[rev-vdW-DF2] gamma-indium monoselenide (R3m): cell volume per atom = 29.8 Å3/atom
[HSEsol] tetragonal gadolinium vanadate (I41/amd): cell volume per atom = 13.4 Å3/atom; vs measured: volume 13.63 Å³/atom (diffraction)
[r2SCAN+rVV10] cubic ordered Ba0.5Sr0.5TiO3 (Fm-3m): cell volume per atom = 12.2 Å3/atom
[PBE+D3] β-PbO2 (P42/mnm): cell volume per atom = 14.5 Å3/atom; vs measured: volume 13.87 Å³/atom (diffraction)
[r2SCAN+rVV10] cubic CeRh3 (Pm-3m): cell volume per atom = 16.2 Å3/atom; vs measured: volume 16.28 Å³/atom (diffraction)
[MS2] Cs (Im-3m): cell volume per atom = 120.6 Å3/atom; vs measured: volume 111.66 Å³/atom (78 K, diffraction)
[DFT (PBE)] LuCd4O(BO3)3 (Cm): cell volume per atom = 12.2 Å3/atom; vs measured: volume 11.77 Å³/atom (293 K, diffraction)
[DFT-LDA] orthorhombic BiCu3O2(SeO3)2Cl (Pmmn): cell volume per atom = 14.0 Å3/atom; vs measured: volume 14.73 Å³/atom (diffraction)
[HSE06+D3] α-potassium bifluoride (I4/mcm): cell volume per atom = 13.2 Å3/atom; vs measured: volume 13.68 Å³/atom (diffraction)
[r2SCAN+D3] cubic iron orthogermanate (Fd-3m) (remark: D3 may have made this false): cell volume per atom = 10.4 Å3/atom; vs measured: volume 10.63 Å³/atom (diffraction)
[r2SCAN+D4] jalpaite (Ag3CuS2): cell volume per atom = 17.7 Å3/atom; vs measured: volume 18.41 Å³/atom (diffraction)
[vdW-DF-cx] In (I4/mmm): cell volume per atom = 25.8 Å3/atom; vs measured: volume 25.49 Å³/atom (diffraction)
[MS2] alpha-ThSi2-type lanthanum disilicide: cell volume per atom = 21.3 Å3/atom
[r2SCAN, at 300 K with vibrations] orthorhombic yttrium orthoaluminate: cell volume per atom = 10.3 Å3/atom; vs measured: YAlO3 (P63/mmc): volume 12.34 Å³/atom (diffraction)
[AM05] orthorhombic GdPd (Cmcm): cell volume per atom = 22.1 Å3/atom; vs measured: volume 22.41 Å³/atom (diffraction)
[vdW-DF3-opt2] alpha-phosphorus sesquisulfide: cell volume per atom = 23.5 Å3/atom; vs measured: volume 24.29 Å³/atom (diffraction)